{"compound": "monoclinic GeSi2N4", "space_group": "P2_1/m", "system": "(010) facet, thickness t = 4.5 Å", "method": "HSE06@PBE", "computed lowest direct bandgap [eV]": 1.884}
{"compound": "WMoTe4", "space_group": "Pmmn", "method": "optB88-vdW", "computed lowest direct bandgap [eV]": 0.885}
{"compound": "orthorhombic ordered Si0.5Ge0.5O2", "space_group": "Cmmm", "system": "(100) facet, thickness t = 9.2 Å", "method": "PBE0@PBE", "computed lowest direct bandgap [eV]": 4.851}
{"compound": "hexagonal yttrium scandium aluminum oxide (Y2ScAlO6)", "space_group": "P-6m2", "method": "LAK", "computed lowest direct bandgap [eV]": 3.720}
{"compound": "M'-YTaO4", "space_group": "P2/c", "method": "DFT (LDA)", "computed lowest direct bandgap [eV]": 4.279, "measured": "YTaO4 (C2/c): band gap = 5.0 eV (transmittance)"}
{"compound": "orthorhombic ordered Sn0.5Si0.5O2", "space_group": "C222_1", "method": "revPBE+D3(BJ)", "computed lowest direct bandgap [eV]": 3.058}
{"compound": "orthorhombic ordered Sn0.5Ge0.5Se", "space_group": "Pmc2_1", "system": "sheet, 1 layer thick", "method": "rev-vdW-DF2", "computed lowest direct bandgap [eV]": 1.179}
{"compound": "CaC2-type barium peroxide", "system": "(110) facet, thickness t = 8.0 Å", "method": "HSE06@PBE", "remark": "doubtful: the cell, or its vacuum, may be too small for this result", "computed lowest direct bandgap [eV]": 3.778}